Formula, Symmetry, System, Functional, Remark, Result, experiment
Au₂ZnSiS₃Se, Cm, -, evGW0@r2SCAN, -, calculated smallest direct gap 2.264 eV; median energy of the optical transitions 5.939 eV, -
HgZnO2, R-3m, -0.8% biaxial strain in the (10-10) plane, M11-L, doubtful: a label or description may not fit the structure that was computed, calculated smallest direct gap 1.343 eV, -
GaAlBAs3, Cm, on the lattice of GaAlBP3, HSE, -, calculated smallest direct gap 1.527 eV, -
ordered Ge₀.₅Si₀.₅O₂, Cmmm, using the SnSiO₄ cell parameters, GW (G0W0 from PBEsol), -, calculated smallest direct gap 2.951 eV, -
CH3Cl3Sn, Pnma, at 6 GPa, DSH, -, calculated smallest direct gap 6.206 eV, -
IrBiS, P213, -1.2% uniaxial strain along [001], TASK, -, calculated smallest direct gap 1.542 eV, -
stannite Cu₂HgSnSe₄, I4̄2m, (001) in-plane biaxial strain of +1.2%, HSE, -, calculated smallest direct gap 0.260 eV, "unstrained Cu2HgSnSe4 (tetragonal, I-42m): band gap = 0.17 eV"
C18H16S2, P21/c, at 3 GPa, r2SCAN+rVV10, -, calculated smallest direct gap 2.717 eV, -
La₃Al₁₅Zr₅O₃₇, Cc, -, HISS, "doubtful: the cells may differ in a second way, such as a distortion that only some of them made, so their differences needn't come from the stated change", calculated smallest direct gap 6.295 eV, -
4H-Ge, -, "uniaxially strained by +3% along [0001], zero transverse strain", HSEsol, -, calculated smallest direct gap 0.290 eV, -
LiTaRhTl, F4̄3m, -, r²SCAN, -, calculated smallest direct gap 1.436 eV, -
Sc₂S₃, Fddd, -, LC-ωPBE, -, calculated smallest direct gap 6.737 eV, "band gap = 2.53 eV (powder, diffuse reflection spectroscopy)"
Sb6S2Te7, C2/m, -, HSE06+D3(BJ), -, calculated smallest direct gap 0.237 eV, -
MgZrTe₂, P6₃/mmc, -, r2SCANh, -, calculated smallest direct gap 0.926 eV, -
RbAlBiH, P3m1, -, HSEsol, -, calculated smallest direct gap 1.305 eV; hole mass (harmonic mean over directions) 0.147 m_e, -
Al2BNP2, Cm, on the lattice of Ga2BNP2, HSE, -, calculated smallest direct gap 1.219 eV, -
SrTiO₃, I4/m, -, r²SCAN, -, calculated smallest direct gap 3.349 eV, "SrTiO3 (cubic perovskite, Pm-3m): smallest direct gap = 3.77 eV (single crystal, 300 K, spectroscopic ellipsometry)"
HfPd₂Se₆, C2/m, (010) in-plane biaxial strain of +2%, HSE, -, calculated smallest direct gap 1.105 eV, -
C₂ZnN₂S₂, C2/m, at 0.5 GPa, HSE06+D3, -, calculated smallest direct gap 3.315 eV, -
6H-Ba₃SrTa₂O₉, -, "+2.4% equibiaxial strain in (0001), other strain components zero", HSE, -, "calculated smallest direct gap 5.654 eV; energy relative to the unstrained cell 13.19 meV/atom; mean in-plane stress, positive in tension 5.244 GPa", -
YTaN2O, Pmc21, -, revPBE0, -, calculated smallest direct gap 4.562 eV, "YTaN2O (alloy, Pnma): band gap = 2.1 eV (diffuse reflectance)"
Li₂SrGeS₃Se, Cm, -, GGA-PBEsol, -, calculated smallest direct gap 1.706 eV, -
KAgPbSe₂, P2/c, -, GGA-PBEsol, -, calculated smallest direct gap 1.814 eV, -
C₂H₆N₁₀S₂, P1̄, (001) in-plane biaxial strain of -1%, HSE06+D3, -, "calculated smallest direct gap 3.466 eV; energy relative to the unstrained cell 0.590 meV/atom; mean in-plane stress, positive in tension -0.495 GPa", -